First-principles data

## In2Ga2SSe3 in P3m1, -1% biaxial strain in the (0001) plane
PET-MAD-S 1.6+D3(BJ) (machine-learned potential) results
E_strain: 1.692 meV atom⁻¹
mean in-plane normal stress in the tension-positive convention: -1.066 GPa

## PdNiGe2 in Pmc21
LDA results
electronic density of states near the Fermi level (within about 0.2 eV): 0.251 states/eV per atom

## NiSi2 in Fm-3m, at 4.5 GPa
RPBE results
average volume per atom: 13 Å^3/atom
expt.: NiSi2 (Fm-3m) at ambient pressure: volume 13.17 Å³/atom (diffraction)

## h-BN, -0.75% uniaxial strain along [1-100]
rVV10 results
calculated bandgap: 3.6 eV
expt.: unstrained BN (h-BN, P63/mmc): band gap 6.1 eV

## clausthalite (PbSe)
WC results
average volume per atom: 28 Å^3/atom
expt.: volume 28.71 Å³/atom (diffraction)

## HfTi3Si4 in Pm, +1.5% shear strain between [100] and [010]
MACE-MPA-0 (machine-learned potential) results
E_strain: 1.534 meV atom⁻¹
shearing stress (τ): 2.131 GPa

## Zr4C3N in Pm-3m
GGA-PBE results
electronic density of states near the Fermi level (within about 0.2 eV): 0.202 states/eV per atom

## ordered Cd0.5Zn0.5O in P3m1
SevenNet-l3i5 (machine-learned potential) results
ΔE_f: -1.2 eV atom⁻¹